In the lab, CdSe (P63mc) shows a volume of 28.05 Å³/atom (diffraction). DFT-r2SCAN predicts that hexagonal cadmium selenide has an average volume per atom of 28.9 Å^3/atom.
PET-OMat-S (machine-learned potential) gives CdMgSSe (space group P3m1, #156) (P = 8 GPa) an average volume per atom of 23.3 Å^3/atom.